When GaAu₂Zn (P6₃/mmc) (under an applied pressure of 2.5 GPa) is calculated with r2SCAN meta-GGA, the change in cell volume is -2.026 %.
We ran HSE06 hybrid DFT on In₃Sb₂As (I4/mmm) (+1.6% uniaxial deformation along [110], cell otherwise fixed) and found that its electronic DOS in a window of about ±0.2 eV centered on the Fermi energy is 0.492 states/eV per atom.
When GeSn8C3 (P3m1) is calculated with r2SCAN meta-GGA, the electronic DOS in a window of about ±0.4 eV centered on the Fermi energy is 0.391 states/eV per atom.
When Ruddlesden-Popper strontium orthotitanate (+1.5% biaxial strain in (001), no Poisson relaxation) is calculated with GGA-PBEsol, the frequency of the lowest Γ-point optical mode (negative values denote imaginary frequencies) is 67.11 cm-1, the ε∞ (isotropic average) is 5.030, the long-wavelength index of refraction (isotropic average) is 2.243 and the birefringence (ne − no) is -0.062. Experiment gives unstrained Sr2TiO4 (I4/mmm) an electronic permittivity of 4.5 (powder, infrared reflectivity fit).
We ran evGW0@PBEsol on TiCd₆O₈ (Fm-3m) (under an applied pressure of 2 GPa) and found that its theoretical electronic band gap is 1.19 eV.
When Ga₆NiLi (P4/mmm) is calculated with optPBE-vdW, the electronic DOS in a window of about ±0.2 eV centered on the Fermi energy is 0.338 states/eV per atom.
When Co₂Ag₂TeO₆ (C2/m) is calculated with r²SCAN+SOC, the maximum spin magnetic moment on a single atom is 2.668 Bohr magnetons and the largest absolute orbital contribution to an atom's magnetic moment is 0.093 Bohr magnetons.
We ran r²SCAN+D3(BJ) on fluorite-type lead(IV) oxide (remark: doubtful: it includes the strain energy of another functional's geometry) and found that its energy relative to the rutile phase is 104.4 meV per atom.
We ran HSE06 hybrid DFT on Mg₆Te₅Se (C2/m) (under uniaxial strain of -2.4% in the [010] direction) and found that its average electron effective mass is 0.23 m0.
When ZnMn (P4/mmm) (uud spin arrangement) is calculated with PBEsol+SOC, the electronic DOS in a window of about ±0.4 eV centered on the Fermi energy is 1.003 states/eV per atom, the maximum spin magnetic moment on a single atom is 2.966 Bohr magnetons, the largest absolute orbital contribution to an atom's magnetic moment is 0.015 Bohr magnetons and the energy difference ΔE with respect to the FM-initialised solution is 115.5 meV per Mn atom. As measured, Mn0.50Zn0.50 (alloy, β1, CsCl type, Pm-3m) has an ordered moment of 3.4 μB (for Mn, canted, total Mn moment, neutron diffraction).
When ordered AuN₂Te₀.₅Se₀.₅ (P1) is calculated with r²SCANh, the theoretical electronic band gap is 1.66 eV.
We ran rev-vdW-DF2 on Hf3S3Se2Te (P3m1) and found that its formation energy is -1.44 eV/atom.
When ordered CdSnSe₁.₅Te₀.₅ (P4mm) is calculated with HSE06 hybrid DFT, the theoretical electronic band gap is 0.00 eV.
When Ta5Ir4Pd (P4/mmm) is calculated with revTPSS, the electronic DOS in a window of about ±0.2 eV centered on the Fermi energy is 0.728 states/eV per atom.
We ran TM on ordered Hf₀.₈Zr₀.₂Se₁.₆Te₀.₄ (P3m1) and found that its electronic DOS in a window of about ±0.4 eV centered on the Fermi energy is 0.188 states/eV per atom.
When rock salt indium(III) nitride (Fm-3m) is calculated with r2SCAN meta-GGA, the V/N is 12.7 Å³ per atom. Experimentally, InN (P63mc) has a volume of 15.39 Å³/atom (diffraction).
We ran GLLB-SC on CsBrCl₂ (caesium dichlorobromide) (P6₃/mmc) (biaxially strained by +2% in the (0001) plane) and found that its average electron effective mass is 2.29 m0.
When ordered GaTe₀.₅S₀.₅ (R3m) is calculated with PBEsol+D3, the hole conductivity effective mass (directional harmonic mean) is 0.245 m0.
We ran r2SCAN meta-GGA on Fe₂AgSbTe₄ (Fmm2) (remark: not the ground state) and found that its a-axis length is 8.991 Å, its unit cell dimension b is 8.994 Å, its c is 12.65 Å, its density is 5.532 g/cc and its avg. NN distance rNN is 2.697 Å.
When NaLiInGaS4 (P1) is calculated with MACE-MPA-0 (machine-learned potential), the VRH shear modulus G is 11.70 GPa, the aggregate Young's modulus Y (VRH) is 31.04 GPa, the Γ-point frequency of the computational cell's topmost phonon branch is 416.4 cm-1, the relative energy E_rel (reference: I-4 ordering) is 74.72 meV per atom, the ν (Hill average) is 0.327 and the longitudinal acoustic velocity (polycrystalline average) is 3.971 km s⁻¹.
We ran PET-MAD-S 1.6 (machine-learned potential) on IrLu₅LaSe₂ (Amm2) (remark: doubtful: it relaxed to a cell whose proportions differ from the given one's by over 8%) and found that its frequency of the lowest Γ-point optical mode (negative values denote imaginary frequencies) is -56.37 cm-1.
When NiPtZr₂Ge₂ (R3m) is calculated with GGA-PBEsol, the V/N is 17.9 Å³ per atom.
We ran r²SCAN+D4 on Al₃Ga₃InAs₇ (R3m) (biaxially strained by -0.75% in the (0001) plane) and found that its theoretical electronic band gap is 0.94 eV.
We ran HLE17 on In₂Co (Fddd) (under an applied pressure of 7.5 GPa) and found that its electronic DOS in a window of about ±0.4 eV centered on the Fermi energy is 0.756 states/eV per atom.
When CO₂ (carbon dioxide) (Pa-3) (under an applied pressure of 1.5 GPa) is calculated with HSEsol, the average electron effective mass is 0.70 m0.
When YK₂AsO₄ (P2/m) is calculated with DFT-LDA (remark: doubtful: it includes the strain energy of another functional's geometry), the formation energy is -2.23 eV/atom.
We ran GGA-PBEsol on TaSr₆O₈ (Fm-3m) and found that its V/N is 17.2 Å³ per atom.
We ran optB88-vdW on TaHf₂TiSi₄ (Pmmm) (+1.5% uniaxial deformation along [100], cell otherwise fixed) and found that its electronic DOS in a window of about ±0.2 eV centered on the Fermi energy is 0.520 states/eV per atom.
When TiTaS2Te2 (P3m1) is calculated with DFT-LDA, the electronic DOS in a window of about ±0.2 eV centered on the Fermi energy is 0.615 states/eV per atom.
When As5P3 (P1) (P1 order with 58% unlike pairs) is calculated with MS2 (remark: doubtful: it includes the strain energy of another functional's geometry), the energy difference ΔE with respect to the P1 arrangement having 75% dissimilar-atom pairs is -10.53 meV per atom.
We ran r²SCAN+D3(BJ) on InScTe₃ (Cmc2₁) and found that its V/N is 33.1 Å³ per atom.
When Bi₄AuFe (P2/m) is calculated with BEEF-vdW, the formation energy is 0.17 eV/atom.